First-principles data

Measurements on RuTiSi (Ima2) find a volume of 14.16 Å³/atom (diffraction). At the CHGNet 0.3.0 (machine-learned potential) level, RuTiSi (space group Pnma, orthorhombic) shows an atomic volume of 14.6 Å³/atom. According to MACE-MPA-0 (machine-learned potential), Mg2STe (space group Pmc21) has an atomic volume of 28.6 Å³/atom. According to r2SCAN+D3(BJ), ordered Zr0.5Ti0.5SeHBr (space group R3m, rhombohedral) (under biaxial strain of -0.75% in the (0001) plane) has an atomic volume of 17.7 Å³/atom. At the PET-OMat-S+D3(BJ) (machine-learned potential) level, CoCs2SeSF (space group Cm, monoclinic) (under uniaxial strain of +1% in the [11-20] direction) shows an atomic volume of 23.1 Å³/atom.